compound & space group & case & measured & functional & atomic volume [Å3/atom] \\
\hline
ScInO$_3$ & R32 & R32 order with 12% unlike pairs & - & PBEsol & 12.2 \\
Pb2SSe & P4/mmm & +2% uniaxial strain along [001] & - & WC & 28.0 \\
CuAu-ordered CuInTe$_2$ & P$\bar{4}$m2 & - & CuInTe2 (I-42d): volume 29.33 Å³/atom (diffraction) & PET-OMat-S (machine-learned potential) & 31.2 \\
Li$_4$SrSe$_2$I$_2$ & P4/mmm & - & - & MACE-MPA-0 (machine-learned potential) & 29.0 \\
CaFCl & P6$_3$/mmc & -0.75% uniaxial strain along [1-100] & unstrained CaFCl (P4/nmm): volume 17.23 Å³/atom (diffraction) & PBE & 18.7 \\
Ga2PSb & R3m & - & - & PBEsol & 24.2 \\
RuTiS$_4$ & Cmmm & at 7.5 GPa & - & PBE & 17.6 \\
wolframite-type ScTaO$_4$ & - & - & - & MACE-MPA-0 (machine-learned potential) & 12.0 \\
CdZn3Se4 & Amm2 & - & - & PBEsol & 23.8 \\
HfZr2TiS8 & I-42m & - & - & PBEsol & 19.8 \\
CsKPb$_2$Cl$_6$ & P4/mmm & - & - & PBEsol & 35.2 \\
AgAl & Pm & -1.5% biaxial strain in the (001) plane & unstrained AgAl (R-3m): volume 17.18 Å³/atom (diffraction) & PBEsol & 16.0 \\
Y2FeAlO6 & Fm-3m & at 20 GPa & - & PBE & 9.5 \\
Li$_2$Be$_2$GeS & P4mm & - & - & PBE & 13.9 \\
NiHgF$_3$ & Pm$\bar{3}$m & - & - & AM05+U & 12.8 \\
Pb$_3$S$_2$Se & I4/mmm & - & - & PBEsol & 26.5 \\